DFT results

rhombohedral CaHgI₂ [R3̄m] by r2SCAN meta-GGA (remark: without LO-TO splitting) => highest zone-center phonon frequency 212 cm⁻¹
Mg2Al2S2Se3 [P-3m1], -1.5% uniaxial strain along [1-100] by HSE06+D3 (remark: without LO-TO splitting) => highest zone-center phonon frequency 585 cm⁻¹
delta-Pd2Al3 [P-3m1], at 1.5 GPa by DFT-LDA (remark: without LO-TO splitting) => highest zone-center phonon frequency 350 cm⁻¹
tetragonal AgAuHf₈Rh₂ [I4/mmm] by DFT (PBEsol) (remark: without LO-TO splitting) => highest zone-center phonon frequency 176 cm⁻¹
tetragonal CrV₇ [I4/mmm], +3% biaxial strain in the (001) plane, other dimensions held by r2SCAN meta-GGA (remark: without LO-TO splitting) => highest zone-center phonon frequency 261 cm⁻¹
tetragonal CaO₄S [I4₁/amd] by r2SCAN meta-GGA (remark: without LO-TO splitting) => highest zone-center phonon frequency 1119 cm⁻¹ [experimental value: CaO4S (Cmcm): highest zone-centre phonon 1160 cm⁻¹ (Raman)]
Ba3Ti2S6 [I4/mmm], +1% biaxial strain in the (001) plane, other dimensions held by r2SCAN meta-GGA (remark: doubtful; without LO-TO splitting) => highest zone-center phonon frequency 381 cm⁻¹
tetragonal Ag₂Al₂La [I4/mmm] by HSE06 hybrid DFT (remark: without LO-TO splitting) => highest zone-center phonon frequency 339 cm⁻¹
tetragonal CuGa₄InSe₈ [P4̄2m] by r2SCAN meta-GGA (remark: without LO-TO splitting) => highest zone-center phonon frequency 283 cm⁻¹
orthorhombic Cu₂S₃Si [Cmc2₁], +1.5% biaxial strain in the (010) plane by r2SCAN meta-GGA (remark: without LO-TO splitting) => highest zone-center phonon frequency 543 cm⁻¹
monoclinic Ga₂In₂SSe₃ [Pm], -3% biaxial strain in the (001) plane by PET-OMat-S+D3(BJ) (machine-learned potential) (remark: without LO-TO splitting) => highest zone-center phonon frequency 305 cm⁻¹
tetragonal In₂Zn [I4/mcm] by WC (remark: without LO-TO splitting) => highest zone-center phonon frequency 191 cm⁻¹
rhombohedral Ag₃FSe [R3] by DFT (PBEsol) (remark: without LO-TO splitting) => highest zone-center phonon frequency 275 cm⁻¹
cubic O₃PbSi [Pm3̄m] by MACE-MPA-0 (machine-learned potential) (remark: without LO-TO splitting) => highest zone-center phonon frequency 489 cm⁻¹
orthorhombic CdS [Pmmn] by DFT (PBEsol) (remark: without LO-TO splitting) => highest zone-center phonon frequency 331 cm⁻¹ [experimental value: CdS (F-43m): highest zone-centre phonon 246 cm⁻¹ (film, 4.1 nm, 100 K, in situ resonant Raman)]
tetragonal Pd₄RuTi₃ [P4/mmm] by MACE-MPA-0 (machine-learned potential) (remark: without LO-TO splitting) => highest zone-center phonon frequency 265 cm⁻¹
SrIn2O4 [Pnma], -3% biaxial strain in the (010) plane by r2SCAN meta-GGA (remark: without LO-TO splitting) => highest zone-center phonon frequency 635 cm⁻¹
tetragonal Co₂Sb₂Zr [I4/mmm] by HSE06 hybrid DFT (remark: without LO-TO splitting) => highest zone-center phonon frequency 293 cm⁻¹
trigonal Ag₂PbSe₂ [P3̄m1] by DFT (PBEsol) (remark: without LO-TO splitting) => highest zone-center phonon frequency 165 cm⁻¹
rhombohedral Br₆LiNaSn₂ [R3] by r2SCAN meta-GGA (remark: without LO-TO splitting) => highest zone-center phonon frequency 216 cm⁻¹
tetragonal Ca₃PbS₄ [P4/mmm] by DFT-LDA (remark: without LO-TO splitting) => highest zone-center phonon frequency 281 cm⁻¹
tetragonal CaMg₂Pt₃ [P4/mmm], on the lattice of CaMg2Au3 by HSE06 hybrid DFT (remark: without LO-TO splitting) => highest zone-center phonon frequency 248 cm⁻¹
rhombohedral Cl₆HgNa₂Pb [R3], +1.5% uniaxial strain along [1-100] by DFT (PBEsol) (remark: without LO-TO splitting) => highest zone-center phonon frequency 238 cm⁻¹
tetragonal CdSe₄SnZn [I4̄] by DFT (PBEsol) (remark: without LO-TO splitting) => highest zone-center phonon frequency 238 cm⁻¹
cubic AlCo₂Ga [Fm3̄m] by HISS (remark: without LO-TO splitting) => highest zone-center phonon frequency 353 cm⁻¹
cubic MnNi₇ [Fm3̄m], -2.25% biaxial strain in the (001) plane by MACE-MPA-0 (machine-learned potential) (remark: without LO-TO splitting) => highest zone-center phonon frequency 300 cm⁻¹
BeZn4S3Te2 [R3m], +1% biaxial strain in the (10-10) plane by r2SCAN meta-GGA (remark: without LO-TO splitting) => highest zone-center phonon frequency 501 cm⁻¹
tetragonal Al₃LaSc₂ [P4/mmm] by DFT (PBEsol) (remark: without LO-TO splitting) => highest zone-center phonon frequency 276 cm⁻¹
tetragonal AlMn [P4/mmm] by rVV10 (remark: without LO-TO splitting) => highest zone-center phonon frequency 346 cm⁻¹
tetragonal Cd₂InLa₃ [P4/mmm] by SevenNet-0 (machine-learned potential) (remark: without LO-TO splitting) => highest zone-center phonon frequency 84 cm⁻¹
rhombohedral C₂Cr₂Nb [R3̄m], -0.75% uniaxial strain along [1-100] by r2SCAN meta-GGA (remark: without LO-TO splitting) => highest zone-center phonon frequency 613 cm⁻¹
cubic CdCs₂F₆Na [Fm3̄m], +3.6% biaxial strain in the (001) plane by PET-MAD-S 1.6 (machine-learned potential) (remark: without LO-TO splitting) => highest zone-center phonon frequency 444 cm⁻¹